Relaxed structures from a DFT study of Pd on Hf's site in HfZrO4 (Cmmm)

They can include metastable forms and reference structures, such as a clean host or a free molecule. Learned potentials proposed many of the starting structures, and made any amorphous part.

A periodic cell (Hf23O96PdZr24, charge +1, atomic moments summing to 0.9 μB), relaxed in r2SCAN:
144
Lattice="-13.71 0 0 -6.855 -6.8707 9.7154 -6.855 6.8707 9.7154" pbc="T T T"
Pd -13.709 0.001 0
O -11.685 0.001 0.001
O -8.962 0 0
Hf -6.854 0.001 0.001
O -4.747 0.001 0.001
O -2.024 0 0
Zr -10.309 0 1.619
Zr -3.4 0.001 1.62
O -15.782 0.001 3.242
Hf -13.708 -0.002 3.219
O -11.636 0.003 3.242
O -8.941 0 3.228
Hf -6.855 0.001 3.234
O -4.767 0.002 3.228
O -13.709 -1.32 4.837
O -13.711 1.32 4.836
Zr -13.709 -3.432 4.853
Zr -6.855 -3.438 4.864
O -10.276 -2.112 4.86
O -3.434 -2.111 4.86
O -6.854 -1.324 4.858
Zr -10.274 0 4.858
Zr -3.435 0 4.858
O -6.855 1.326 4.86
O -10.274 2.113 4.86
O -3.433 2.113 4.86
Zr -13.709 3.431 4.852
Zr -6.855 3.441 4.864
O -8.198 -3.456 6.487
O -5.509 -3.457 6.487
Hf -17.133 -3.437 6.479
O -15.054 -3.431 6.473
O -12.365 -3.432 6.473
Hf -10.284 -3.436 6.478
O -15.792 0 6.472
Hf -13.709 0.001 6.466
O -11.628 0.002 6.472
O -8.934 0 6.479
Hf -6.855 -0.001 6.475
O -4.774 0.001 6.478
Hf -17.133 3.438 6.48
O -15.053 3.433 6.472
O -12.366 3.431 6.472
Hf -10.286 3.438 6.479
O -8.199 3.461 6.488
O -5.509 3.458 6.488
O -13.71 -5.548 8.1
O -17.132 -4.757 8.096
O -10.285 -4.757 8.095
Zr -13.709 -3.432 8.095
Zr -6.854 -3.436 8.107
O -17.136 -2.112 8.096
O -10.285 -2.112 8.096
O -13.709 -1.319 8.09
O -6.853 -1.327 8.097
Zr -17.134 0 8.099
Zr -10.286 0 8.097
O -13.71 1.32 8.09
O -6.855 1.327 8.097
O -17.135 2.113 8.095
O -10.283 2.113 8.096
Zr -13.709 3.433 8.096
Zr -6.854 3.434 8.108
O -17.133 4.758 8.096
O -10.287 4.758 8.096
O -13.709 5.548 8.1
O -6.855 -5.568 8.15
O -6.853 5.571 8.153
O -19.217 -3.422 9.717
Hf -17.132 -3.438 9.716
O -15.054 -3.431 9.716
O -12.365 -3.432 9.716
Hf -10.286 -3.438 9.715
O -8.202 -3.42 9.716
O -18.483 0.001 9.716
O -15.789 0 9.716
Hf -13.709 0.001 9.716
O -11.63 0.002 9.716
O -8.935 0 9.716
Hf -6.854 0.001 9.716
O -19.217 3.421 9.715
Hf -17.132 3.439 9.717
O -15.054 3.433 9.716
O -12.365 3.432 9.716
Hf -10.287 3.439 9.716
O -8.202 3.423 9.715
O -20.565 -5.57 11.279
O -13.71 -5.547 11.332
O -17.131 -4.757 11.336
O -10.285 -4.757 11.336
Zr -20.565 -3.433 11.323
Zr -13.709 -3.432 11.336
O -17.136 -2.112 11.336
O -10.284 -2.112 11.336
O -20.564 -1.326 11.335
O -13.708 -1.319 11.341
Zr -17.133 0.001 11.335
Zr -10.285 0.001 11.334
O -20.565 1.327 11.335
O -13.71 1.32 11.342
O -17.134 2.113 11.336
O -10.283 2.113 11.336
Zr -20.564 3.438 11.324
Zr -13.71 3.433 11.337
O -17.134 4.758 11.336
O -10.286 4.758 11.336
O -13.709 5.549 11.332
O -20.563 5.569 11.282
O -21.91 -3.458 12.944
O -19.22 -3.46 12.943
O -21.909 3.458 12.945
O -19.22 3.457 12.944
Hf -17.133 -3.437 12.953
O -15.053 -3.43 12.959
O -12.366 -3.432 12.96
Hf -10.286 -3.437 12.952
O -22.644 0 12.953
Hf -20.564 0.002 12.956
O -18.485 0.001 12.953
O -15.791 -0.001 12.96
Hf -13.71 0 12.965
O -11.627 0.001 12.96
Hf -17.134 3.438 12.954
O -15.054 3.433 12.959
O -12.365 3.432 12.959
Hf -10.285 3.438 12.953
O -23.986 -2.112 14.572
O -17.145 -2.112 14.572
O -20.564 -1.325 14.572
O -13.708 -1.319 14.595
Zr -23.984 0.001 14.575
Zr -17.145 0.001 14.574
O -20.565 1.325 14.574
O -13.71 1.321 14.594
O -23.985 2.112 14.572
O -17.143 2.113 14.572
O -22.652 0 16.204
Hf -20.563 0 16.198
O -18.477 0.001 16.203
O -15.783 -0.002 16.19
Hf -13.71 0.004 16.214
O -11.636 0 16.19
Zr -24.018 0 17.812
Zr -17.109 0 17.813

A periodic cell (Hf11O48PdZr12, charge -4), relaxed in r2SCAN with forces of up to 0.17 eV/Å left:
72
Lattice="6.855 -6.8707 0 -6.855 -6.8707 0 0 0 -9.7154" pbc="T T T"
O 1.429 -3.769 -9.714
Zr 0.011 -10.345 -8.101
O -3.477 -9.006 -8.122
O 3.508 -9.006 -8.124
O 0.016 -8.18 -8.1
Zr -3.476 -6.877 -8.132
Zr 3.506 -6.876 -8.134
O 0.014 -5.577 -8.076
O -3.469 -4.759 -8.056
O 3.505 -4.762 -8.057
Zr 0.014 -3.418 -8.145
O 0.015 -12.277 -7.876
O 0.053 -1.487 -7.685
Hf 0.017 -13.67 -6.497
Hf -3.429 -10.297 -6.478
O -1.354 -10.198 -6.456
O 1.384 -10.195 -6.457
O -4.734 -6.85 -6.452
O -2.062 -6.885 -6.473
Hf 0.017 -6.858 -6.488
O 2.094 -6.886 -6.479
O 4.771 -6.863 -6.457
O -1.351 -3.534 -6.463
O 1.382 -3.549 -6.46
Hf -3.399 -3.424 -6.479
O 0.016 -12.35 -4.86
Zr 0.016 -10.268 -4.862
O -3.462 -8.976 -4.86
O 3.494 -8.976 -4.859
O 0.014 -8.176 -4.861
Zr -3.388 -6.861 -4.859
Zr 3.414 -6.861 -4.861
O 0.022 -5.552 -4.861
O -3.458 -4.751 -4.862
O 3.478 -4.749 -4.86
Zr 0.015 -3.376 -4.864
O 0.017 -1.325 -4.861
O -1.353 -10.199 -3.265
O 1.383 -10.197 -3.266
O -4.741 -6.872 -3.259
O 4.765 -6.839 -3.275
O -1.35 -3.558 -3.268
O 1.379 -3.528 -3.254
Hf 0.014 -13.666 -3.224
Hf -3.424 -10.297 -3.242
O -2.063 -6.882 -3.245
Hf 0.016 -6.858 -3.235
O 2.093 -6.889 -3.245
Hf -3.396 -3.427 -3.244
O -0.058 -1.49 -2.045
O 0.023 -12.278 -1.843
O -3.473 -4.76 -1.664
O 3.498 -4.761 -1.664
Zr 0.017 -10.344 -1.621
O -3.477 -9.005 -1.597
O 3.51 -9.007 -1.602
O 0.015 -8.18 -1.621
Zr -3.469 -6.875 -1.583
Zr 3.514 -6.878 -1.592
O 0.015 -5.578 -1.645
Zr 0.015 -3.42 -1.575
O -1.338 -10.286 -0.004
O 1.369 -10.283 -0.002
O -2.048 -6.892 -0.001
Hf 0.018 -6.859 -0.003
O 2.084 -6.893 -0.006
O -4.647 -6.795 -0.002
O 4.679 -6.803 -0.003
O -1.399 -3.759 -0.004
Hf -3.41 -3.499 -0.003
Hf 3.44 -3.499 -0.003
Pd 0.04 -1.157 -0.009

A periodic cell (Hf23O96PdZr24, charge -3, atomic moments summing to 1 μB), relaxed in r2SCAN:
144
Lattice="-13.71 0 0 -6.855 -6.8707 9.7154 -6.855 6.8707 9.7154" pbc="T T T"
O -11.555 0 0
O -8.924 -0.001 0
Hf -6.855 0 0
O -4.787 0 0
O -2.155 -0.001 0
Pd 0 -0.001 0
Zr -10.331 0 1.593
Zr -3.379 0 1.593
Hf -13.71 0 3.204
O -8.932 -0.001 3.24
Hf -6.855 -0.001 3.243
O -4.778 0 3.24
O -15.806 -0.002 3.258
O -11.614 -0.001 3.258
Zr -13.71 -3.428 4.849
O -17.112 -2.113 4.847
O -10.309 -2.113 4.847
O -6.855 -1.318 4.841
Zr -10.273 0 4.839
Zr -3.438 0 4.839
O -6.855 1.317 4.841
O -17.11 2.112 4.846
O -10.31 2.112 4.846
Zr -13.71 3.428 4.848
O -13.71 -1.339 4.916
O -13.71 1.34 4.916
Zr -6.855 3.443 4.867
O -8.221 -3.339 6.445
O -5.489 -3.339 6.445
O -8.221 3.334 6.443
O -5.489 3.333 6.444
Hf -17.144 -3.426 6.475
O -15.058 -3.445 6.484
O -12.362 -3.446 6.485
Hf -10.276 -3.426 6.475
O -15.797 -0.001 6.482
Hf -13.71 0 6.471
O -11.624 0 6.482
O -8.939 -0.001 6.476
Hf -6.855 -0.001 6.482
O -4.771 0 6.476
Hf -17.144 3.424 6.475
O -15.058 3.446 6.485
O -12.362 3.446 6.485
Hf -10.276 3.424 6.475
O -6.856 -5.387 7.802
O -6.854 5.38 7.791
O -13.71 -5.544 8.101
O -17.147 -4.747 8.086
O -10.273 -4.747 8.087
Zr -6.855 -3.452 8.098
Zr -13.71 -3.441 8.092
O -17.124 -2.109 8.104
O -10.297 -2.109 8.104
O -13.71 -1.328 8.11
O -6.855 -1.301 8.089
Zr -17.139 0 8.09
Zr -10.282 0 8.09
O -13.71 1.328 8.11
O -6.855 1.299 8.088
O -17.123 2.108 8.104
O -10.297 2.108 8.104
Zr -13.71 3.441 8.092
Zr -6.855 3.449 8.097
O -17.148 4.747 8.086
O -10.273 4.747 8.086
O -13.71 5.545 8.101
O -19.211 -3.412 9.716
Hf -17.146 -3.446 9.716
O -15.059 -3.445 9.715
O -12.361 -3.445 9.716
Hf -10.274 -3.445 9.716
O -8.209 -3.411 9.715
O -18.478 0 9.716
O -15.792 0 9.715
Hf -13.71 0 9.715
O -11.628 0 9.715
O -8.943 0 9.715
Hf -6.855 0 9.715
O -19.211 3.411 9.715
Hf -17.146 3.445 9.715
O -15.059 3.445 9.715
O -12.361 3.444 9.716
Hf -10.274 3.445 9.715
O -8.209 3.412 9.715
O -13.71 -5.545 11.33
O -17.148 -4.747 11.345
O -10.272 -4.747 11.345
Zr -20.565 -3.449 11.334
Zr -13.71 -3.441 11.339
O -17.123 -2.108 11.327
O -10.297 -2.108 11.327
O -20.565 -1.299 11.342
O -13.71 -1.329 11.321
Zr -17.138 0 11.34
Zr -10.281 0 11.34
O -20.565 1.301 11.342
O -13.71 1.328 11.321
O -17.123 2.108 11.327
O -10.296 2.108 11.327
Zr -13.71 3.44 11.339
Zr -20.565 3.451 11.333
O -17.148 4.747 11.344
O -10.273 4.747 11.344
O -13.71 5.544 11.329
O -20.566 -5.38 11.639
O -20.564 5.386 11.629
O -15.058 -3.446 12.946
O -12.362 -3.446 12.946
Hf -20.565 0.001 12.949
O -15.796 0 12.949
O -11.623 0 12.949
O -15.059 3.445 12.946
O -12.362 3.445 12.946
Hf -17.144 -3.425 12.956
Hf -10.276 -3.424 12.956
O -21.931 -3.334 12.987
O -19.199 -3.335 12.987
O -22.649 0 12.955
O -18.481 0 12.954
Hf -13.71 -0.001 12.96
O -21.931 3.339 12.986
O -19.2 3.338 12.986
Hf -17.144 3.425 12.956
Hf -10.276 3.425 12.956
O -13.71 -1.34 14.515
O -13.71 1.339 14.515
O -17.11 -2.112 14.585
O -10.31 -2.112 14.585
O -20.565 -1.317 14.59
Zr -23.982 0 14.592
Zr -17.148 0 14.592
O -20.565 1.318 14.59
O -17.111 2.112 14.584
O -10.309 2.112 14.584
Zr -13.71 3.427 14.582
O -22.642 0 16.191
Hf -20.565 0 16.188
O -18.488 0 16.19
O -15.806 0.001 16.173
Hf -13.71 0 16.226
O -11.614 0.001 16.173
Zr -24.041 0 17.838
Zr -17.09 0 17.838

A periodic cell (Hf11O48PdZr12, charge +2), relaxed in HSE06 with forces of up to 0.32 eV/Å left:
72
Lattice="6.855 -6.8707 0 -6.855 -6.8707 0 0 0 -9.7154" pbc="T T T"
O -1.329 -10.346 -9.677
O -2.171 -6.861 -9.706
O -5.285 -6.277 -9.096
O 0.515 -12.561 -8.349
O -0.116 -1.303 -8.177
Zr 0.037 -10.13 -8.121
O 3.395 -8.976 -8.097
O -3.455 -8.941 -8.127
O -0.015 -8.155 -8.109
Zr 3.416 -6.879 -8.119
O -0.028 -5.538 -8.096
O -3.367 -4.761 -8.077
O 3.407 -4.767 -8.107
Zr -0.017 -3.426 -8.12
Zr -3.305 -6.855 -7.984
O -1.319 -10.384 -6.545
O 1.326 -10.34 -6.504
Hf 3.433 -10.297 -6.475
O -4.762 -6.917 -6.465
O 2.115 -6.875 -6.492
Hf 0.052 -6.839 -6.455
O 4.808 -6.823 -6.526
O -1.328 -3.4 -6.468
O 1.321 -3.393 -6.495
Hf 3.418 -3.435 -6.494
O -2.08 -6.863 -6.436
Hf 0.011 -0.173 -6.4
O 0.021 -12.473 -4.884
Zr -0.015 -10.365 -4.878
O -3.409 -8.972 -4.87
O 3.422 -8.969 -4.856
O 0.015 -8.233 -4.894
Zr -3.509 -6.871 -4.864
Zr 3.479 -6.862 -4.886
O -3.443 -4.777 -4.864
O 3.404 -4.757 -4.87
Zr -0.004 -3.49 -4.851
O 0.034 -5.566 -4.846
O 0.015 -1.359 -4.821
Hf 0.083 -6.95 -3.26
O -2.05 -6.882 -3.302
O 2.119 -6.89 -3.274
O 4.778 -6.866 -3.263
Hf 0.004 -13.726 -3.178
O 1.303 -10.361 -3.236
O -1.341 -10.337 -3.248
Hf 3.407 -10.306 -3.245
O -4.739 -6.878 -3.185
O -1.346 -3.449 -3.248
O 1.322 -3.412 -3.23
Hf 3.413 -3.431 -3.248
Zr -3.218 -6.863 -1.762
Zr 3.436 -6.879 -1.659
O -0.032 -5.564 -1.66
Zr -0.025 -10.334 -1.61
O 3.411 -8.99 -1.637
O -3.451 -8.936 -1.597
O -0.052 -8.21 -1.607
O -3.456 -4.801 -1.609
O 3.425 -4.761 -1.635
Zr -0.02 -3.449 -1.623
O -0.077 -1.324 -1.567
O -0.082 -12.474 -1.544
O 1.331 -10.256 -0.019
O 2.083 -6.855 -0.027
O 4.733 -6.948 -0.044
Pd 6.684 -6.93 -0.036
Hf 0.014 -6.807 -0.031
O -1.345 -3.475 -0.017
O 1.319 -3.455 -0.01
Hf -3.426 -3.436 -0.004
Hf 3.415 -3.449 -0.007

A periodic cell (Hf11O48PdZr12, charge +1, net moment 1 μB), relaxed in HSE06 with forces of up to 0.27 eV/Å left:
72
Lattice="6.855 -6.8707 0 -6.855 -6.8707 0 0 0 -9.7154" pbc="T T T"
O -1.331 -10.31 -9.695
O 1.324 -10.309 -9.695
O -0.004 -12.471 -8.245
O -0.004 -1.289 -8.158
Zr -0.004 -10.13 -8.105
O -3.422 -8.984 -8.095
O 3.415 -8.984 -8.095
O -0.004 -8.145 -8.107
Zr -3.449 -6.882 -8.105
Zr 3.442 -6.882 -8.104
O -0.004 -5.514 -8.092
O -3.432 -4.774 -8.099
O 3.425 -4.774 -8.099
Zr -0.004 -3.408 -8.112
O -1.325 -10.353 -6.506
O 1.317 -10.355 -6.507
O -2.104 -6.865 -6.489
O 2.097 -6.865 -6.489
O -4.794 -6.848 -6.492
Hf -0.004 -6.822 -6.466
O 4.787 -6.849 -6.492
Hf -3.427 -3.447 -6.481
O -1.33 -3.401 -6.476
O 1.322 -3.403 -6.476
Hf 3.419 -3.447 -6.481
Hf -0.003 -0.132 -6.392
O -0.004 -12.451 -4.857
Zr -0.003 -10.342 -4.859
O -3.413 -8.978 -4.869
O 3.406 -8.978 -4.869
O -0.003 -8.216 -4.881
Zr -3.417 -6.874 -4.856
Zr 3.41 -6.873 -4.857
O -3.419 -4.77 -4.856
O 3.412 -4.77 -4.856
O -0.004 -5.551 -4.837
Zr -0.004 -3.464 -4.843
O -0.003 -1.347 -4.815
Hf -0.004 -13.721 -3.177
Hf -3.43 -10.301 -3.237
O -1.327 -10.339 -3.233
O 1.32 -10.339 -3.233
Hf 3.423 -10.302 -3.237
O -4.776 -6.879 -3.248
O -2.104 -6.885 -3.236
Hf -0.003 -6.929 -3.235
O 2.096 -6.885 -3.236
O 4.769 -6.879 -3.247
O -1.333 -3.407 -3.229
O 1.326 -3.407 -3.229
Zr -0.003 -10.317 -1.602
O -3.421 -8.981 -1.617
O 3.413 -8.981 -1.618
O -0.004 -8.203 -1.589
Zr -3.465 -6.876 -1.629
Zr 3.458 -6.876 -1.628
O -0.004 -5.534 -1.647
O -3.438 -4.77 -1.627
O 3.431 -4.769 -1.627
Zr -0.003 -3.429 -1.608
O -0.003 -12.446 -1.544
O -0.003 -1.294 -1.532
O -4.837 -6.882 -0.004
O -2.122 -6.858 -0.005
O 2.114 -6.858 -0.005
O 4.83 -6.882 -0.005
Hf -0.004 -6.797 -0.022
O -1.337 -3.456 -0.002
O 1.33 -3.456 -0.001
Hf -3.426 -3.445 -0.004
Hf 3.419 -3.445 -0.004
Pd -0.003 -0.026 -0.017

A periodic cell (Hf11O48PdZr12), relaxed in HSE06:
72
Lattice="6.855 -6.8707 0 -6.855 -6.8707 0 0 0 -9.7154" pbc="T T T"
O 0 -12.444 -8.16
O 0 -1.301 -8.159
Zr 0 -10.322 -8.11
O -3.43 -8.979 -8.095
O 3.431 -8.978 -8.096
O 0.001 -8.206 -8.1
Zr -3.468 -6.873 -8.099
Zr 3.468 -6.872 -8.097
O 0.001 -5.538 -8.101
O -3.429 -4.766 -8.096
O 3.431 -4.766 -8.096
Zr 0 -3.418 -8.11
Hf 0 -13.739 -6.501
O -1.329 -10.332 -6.484
O 1.331 -10.332 -6.484
O -4.767 -6.872 -6.469
O -2.099 -6.872 -6.492
Hf 0 -6.869 -6.482
O 2.101 -6.872 -6.492
O 4.767 -6.872 -6.468
Hf -3.427 -3.436 -6.479
O -1.329 -3.412 -6.484
O 1.331 -3.413 -6.484
Hf 3.428 -3.437 -6.479
O 0.001 -12.423 -4.859
Zr 0.001 -10.321 -4.859
O -3.411 -8.978 -4.858
O 3.412 -8.978 -4.858
O 0.001 -8.205 -4.858
Zr -3.413 -6.873 -4.859
Zr 3.414 -6.872 -4.857
O 0.001 -5.54 -4.858
O -3.411 -4.767 -4.858
O 3.412 -4.767 -4.858
Zr 0.001 -3.422 -4.858
O 0.001 -1.321 -4.858
O -1.329 -10.332 -3.232
O 1.33 -10.332 -3.232
O -4.765 -6.871 -3.248
O -2.1 -6.872 -3.224
Hf 0.002 -6.872 -3.235
O 2.101 -6.872 -3.224
O 4.768 -6.872 -3.247
Hf -3.427 -3.437 -3.237
O -1.329 -3.412 -3.232
O 1.331 -3.412 -3.233
Hf 3.428 -3.437 -3.237
Hf 0.002 -0.002 -3.212
O 0.001 -12.444 -1.557
Zr 0.001 -10.322 -1.605
O -3.429 -8.979 -1.621
O 3.43 -8.979 -1.621
O 0.001 -8.206 -1.616
Zr -3.466 -6.873 -1.617
Zr 3.469 -6.872 -1.617
O 0.001 -5.538 -1.616
O -3.429 -4.766 -1.62
O 3.431 -4.766 -1.621
Zr 0.001 -3.423 -1.606
O 0.001 -1.3 -1.558
O -1.335 -10.295 -0.001
O 1.337 -10.296 0
O -4.835 -6.872 0.001
O -2.123 -6.873 0
Hf 0.001 -6.871 0.001
O 2.125 -6.872 0
O 4.837 -6.872 -0.002
Hf -3.427 -3.437 0
O -1.335 -3.449 -0.001
O 1.337 -3.449 0
Hf 3.428 -3.436 0
Pd 0.001 -0.003 0

A periodic cell (Hf11O48PdZr12, charge -1, net moment 1 μB), relaxed in HSE06 with forces of up to 0.10 eV/Å left:
72
Lattice="6.855 -6.8707 0 -6.855 -6.8707 0 0 0 -9.7154" pbc="T T T"
O -1.337 -10.294 -9.709
O 1.339 -10.294 -9.709
Zr 0 -10.32 -8.088
O -3.432 -8.976 -8.102
O 3.434 -8.976 -8.102
O 0.001 -8.184 -8.097
Zr -3.472 -6.868 -8.108
Zr 3.475 -6.867 -8.108
O 0 -5.527 -8.101
O -3.435 -4.759 -8.089
O 3.438 -4.759 -8.089
Zr 0.001 -3.4 -8.116
O 0 -1.302 -8.143
O -0.001 -12.324 -7.954
Hf 0.001 -13.728 -6.509
Hf -3.424 -10.293 -6.478
O -1.343 -10.258 -6.456
O 1.345 -10.258 -6.457
Hf 3.425 -10.293 -6.478
O -4.756 -6.892 -6.467
O -2.097 -6.87 -6.487
Hf 0.001 -6.868 -6.483
O 2.1 -6.87 -6.488
O 4.758 -6.893 -6.466
O -1.332 -3.416 -6.49
O 1.334 -3.417 -6.49
O 0.001 -12.408 -4.862
Zr 0.001 -10.323 -4.855
O 0.001 -8.199 -4.853
Zr -3.41 -6.872 -4.858
Zr 3.411 -6.872 -4.858
O 0.001 -5.545 -4.863
O -3.431 -4.766 -4.871
O 3.433 -4.766 -4.871
Zr 0.001 -3.421 -4.862
O 0.001 -1.336 -4.854
O -3.431 -8.978 -4.845
O 3.432 -8.978 -4.845
O -1.343 -3.486 -3.259
O 1.345 -3.486 -3.26
O -1.332 -10.327 -3.226
O 1.334 -10.328 -3.226
O -4.756 -6.851 -3.25
O -2.098 -6.874 -3.228
Hf 0.001 -6.876 -3.233
O 2.099 -6.874 -3.229
O 4.757 -6.852 -3.249
Hf -3.423 -3.451 -3.238
Hf 3.425 -3.451 -3.238
Hf 0 -0.017 -3.208
O 0.003 -1.419 -1.762
O 0.001 -12.443 -1.573
Zr 0.001 -10.344 -1.601
O -3.436 -8.985 -1.627
O 3.437 -8.985 -1.627
O 0.001 -8.217 -1.615
Zr -3.473 -6.877 -1.608
Zr 3.473 -6.876 -1.608
O 0.001 -5.56 -1.619
O -3.432 -4.768 -1.614
O 3.433 -4.767 -1.615
Zr 0.002 -3.424 -1.628
O -4.787 -6.872 0.001
O -2.112 -6.872 -0.001
Hf 0.001 -6.872 0
O 2.113 -6.872 0
O 4.789 -6.872 -0.001
O -1.337 -3.45 -0.007
O 1.339 -3.451 -0.007
Hf -3.427 -3.437 0
Hf 3.428 -3.437 0
Pd 0.001 -0.001 0

A periodic cell (Hf11O48PdZr12, charge -2, net moment 2 μB), relaxed in HSE06:
72
Lattice="6.855 -6.8707 0 -6.855 -6.8707 0 0 0 -9.7154" pbc="T T T"
Zr 0.005 -10.34 -8.097
O -3.428 -8.993 -8.093
O 3.438 -8.993 -8.093
O 0.005 -8.201 -8.093
Zr -3.45 -6.88 -8.117
Zr 3.462 -6.88 -8.115
O 0.005 -5.559 -8.093
O -3.427 -4.767 -8.093
O 3.439 -4.768 -8.093
Zr 0.005 -3.421 -8.096
O 0.004 -12.339 -7.964
O 0.006 -1.421 -7.964
O -1.339 -10.272 -6.465
O 1.35 -10.273 -6.465
O -4.742 -6.88 -6.471
O -2.086 -6.881 -6.471
Hf 0.005 -6.881 -6.479
O 2.096 -6.88 -6.471
O 4.754 -6.881 -6.471
O -1.339 -3.487 -6.465
O 1.35 -3.488 -6.465
Hf -3.422 -3.445 -6.475
Hf 3.433 -3.445 -6.475
Hf 0.005 -0.01 -6.513
O 0.005 -12.406 -4.858
Zr 0.005 -10.329 -4.857
O -3.447 -8.987 -4.858
O 3.456 -8.987 -4.857
O 0.005 -8.208 -4.858
Zr -3.408 -6.88 -4.857
Zr 3.419 -6.881 -4.857
O 0.005 -5.553 -4.858
O -3.446 -4.774 -4.858
O 3.457 -4.774 -4.858
Zr 0.005 -3.431 -4.857
O 0.006 -1.355 -4.858
O 1.35 -3.488 -3.25
O -1.34 -10.272 -3.25
O 1.35 -10.273 -3.25
O -4.743 -6.88 -3.244
O -2.085 -6.881 -3.244
Hf 0.005 -6.88 -3.236
O 2.095 -6.88 -3.245
O 4.754 -6.881 -3.244
O -1.34 -3.487 -3.249
Hf -3.422 -3.445 -3.24
Hf 3.433 -3.445 -3.24
Hf 0.005 -0.01 -3.202
O 0.005 -12.339 -1.751
O 0.007 -1.421 -1.751
Zr 0.006 -10.34 -1.618
O -3.429 -8.993 -1.622
O 3.438 -8.993 -1.622
O 0.006 -8.202 -1.623
Zr -3.452 -6.88 -1.6
Zr 3.461 -6.88 -1.6
O 0.006 -5.559 -1.622
O -3.428 -4.768 -1.622
O 3.438 -4.768 -1.622
Zr 0.006 -3.421 -1.619
O -1.336 -10.302 0
O 1.347 -10.302 0.001
O -4.679 -6.88 0
O -2.075 -6.881 0
Hf 0.005 -6.88 0
O 2.087 -6.88 0
O 4.689 -6.881 0
O -1.335 -3.458 0
O 1.346 -3.459 0
Hf -3.422 -3.445 0
Hf 3.433 -3.445 0
Pd 0.005 -0.009 0

A periodic cell (Hf11O48PdZr12, charge -3, net moment 1 μB), relaxed in HSE06 with forces of up to 0.17 eV/Å left:
72
Lattice="6.855 -6.8707 0 -6.855 -6.8707 0 0 0 -9.7154" pbc="T T T"
Zr 0.001 -10.293 -8.101
O -3.443 -8.981 -8.102
O 3.445 -8.981 -8.102
O 0 -8.166 -8.09
Zr -3.467 -6.867 -8.123
Zr 3.471 -6.867 -8.122
O 0 -5.548 -8.094
O -3.447 -4.753 -8.086
O 3.449 -4.753 -8.086
Zr 0 -3.402 -8.09
O 0 -1.439 -7.928
O -0.001 -12.176 -7.707
Hf -3.423 -10.29 -6.474
Hf 3.425 -10.291 -6.474
O -4.74 -6.893 -6.469
O -2.091 -6.871 -6.469
Hf 0.001 -6.862 -6.475
O 2.093 -6.871 -6.47
O 4.742 -6.893 -6.469
O -1.347 -3.495 -6.46
O 1.349 -3.495 -6.46
Hf 0.002 -0.013 -6.524
O -1.363 -10.166 -6.442
O 1.364 -10.167 -6.442
Zr 0.001 -10.334 -4.872
O 0.001 -8.191 -4.852
Zr -3.412 -6.872 -4.857
Zr 3.413 -6.872 -4.858
O 0.001 -5.553 -4.864
O -3.48 -4.766 -4.875
O 3.482 -4.766 -4.875
O 0.001 -1.351 -4.867
O 0.001 -12.393 -4.849
O -3.48 -8.978 -4.841
O 3.481 -8.978 -4.841
Zr 0.001 -3.41 -4.843
O -1.348 -10.249 -3.256
O 1.349 -10.249 -3.256
O -1.363 -3.577 -3.274
O 1.365 -3.578 -3.274
Hf 0 -13.731 -3.192
O -4.741 -6.852 -3.247
O -2.091 -6.873 -3.247
Hf 0 -6.882 -3.241
O 2.093 -6.873 -3.247
O 4.742 -6.852 -3.246
Hf -3.423 -3.454 -3.242
Hf 3.425 -3.454 -3.241
O 0.003 -1.568 -2.009
O 0.001 -12.305 -1.788
Zr 0.001 -10.342 -1.627
O -3.448 -8.99 -1.63
O 3.449 -8.991 -1.63
O 0.002 -8.196 -1.623
Zr -3.469 -6.877 -1.594
Zr 3.469 -6.877 -1.594
O 0.001 -5.578 -1.626
O -3.443 -4.763 -1.614
O 3.444 -4.763 -1.614
Zr 0.001 -3.451 -1.616
O -1.345 -10.278 -0.001
O 1.347 -10.278 0
O -4.664 -6.872 0
O -2.076 -6.872 -0.001
Hf 0.001 -6.872 -0.001
O 2.077 -6.872 0
O 4.665 -6.872 -0.001
O -1.345 -3.466 0
O 1.347 -3.466 0
Hf -3.427 -3.437 -0.001
Hf 3.428 -3.437 -0.001
Pd 0.001 -0.001 0

A periodic cell (Hf11O48PdZr12, charge -4), relaxed in HSE06 with forces of up to 0.20 eV/Å left:
72
Lattice="6.855 -6.8707 0 -6.855 -6.8707 0 0 0 -9.7154" pbc="T T T"
Hf -3.436 -10.276 -9.71
O 1.349 -10.254 -9.706
Hf 3.426 -10.288 -9.71
O -1.365 -10.169 -9.683
O -1.348 -3.456 -9.701
O 4.636 -7.035 -9.539
Zr -3.537 -6.88 -8.151
Zr -0.001 -10.341 -8.089
O -3.48 -8.996 -8.068
O 3.38 -9.013 -8.052
O 0.031 -8.187 -8.073
Zr 3.328 -6.894 -8.082
O 0.011 -5.569 -8.103
O -3.455 -4.767 -8.109
O 3.43 -4.768 -8.11
Zr 0.008 -3.4 -8.096
O -0.001 -12.282 -7.904
O 0.021 -1.493 -7.834
Hf 6.813 -6.871 -6.554
O -1.353 -10.243 -6.46
O -4.759 -6.862 -6.459
O -2.109 -6.871 -6.499
Hf -0.053 -6.859 -6.478
O 4.703 -6.863 -6.474
O -1.36 -3.551 -6.456
Hf -3.431 -3.481 -6.466
Hf 3.427 -3.47 -6.472
O 1.345 -10.255 -6.441
O 2.041 -6.881 -6.418
O 1.355 -3.547 -6.441
O -0.002 -12.392 -4.869
O -3.429 -9.008 -4.868
O 3.482 -8.994 -4.879
O -0.055 -8.2 -4.865
Zr -3.394 -6.891 -4.859
Zr -0.01 -3.407 -4.855
O 0 -1.359 -4.865
Zr 0.007 -10.342 -4.843
Zr 3.397 -6.885 -4.832
O -0.006 -5.561 -4.846
O -3.494 -4.781 -4.829
O 3.464 -4.779 -4.85
O 1.358 -10.088 -3.297
O -4.711 -7.008 -3.304
O 4.766 -6.898 -3.315
O 1.355 -3.566 -3.275
O -1.366 -3.535 -3.274
O -1.353 -10.328 -3.222
Hf 3.413 -10.286 -3.235
Hf -6.839 -6.879 -3.191
O -2.079 -6.871 -3.243
Hf 0.022 -6.887 -3.23
O 2.121 -6.881 -3.206
Hf 3.407 -3.44 -3.237
O 0.584 -12.186 -2.028
O 0.047 -1.547 -1.934
Zr -0.006 -10.343 -1.605
O -3.441 -8.991 -1.634
O 3.49 -8.972 -1.616
O 0 -8.215 -1.627
Zr -3.517 -6.855 -1.598
Zr 3.622 -6.845 -1.551
O -0.014 -5.583 -1.619
O 3.417 -4.755 -1.6
O -3.43 -4.741 -1.621
Zr -0.014 -3.432 -1.623
Pd -0.65 -12.962 -0.64
O -4.679 -6.896 -0.018
O -2.091 -6.893 -0.005
Hf -0.016 -6.898 -0.003
O 2.07 -6.873 -0.032
O 1.338 -3.458 -0.003
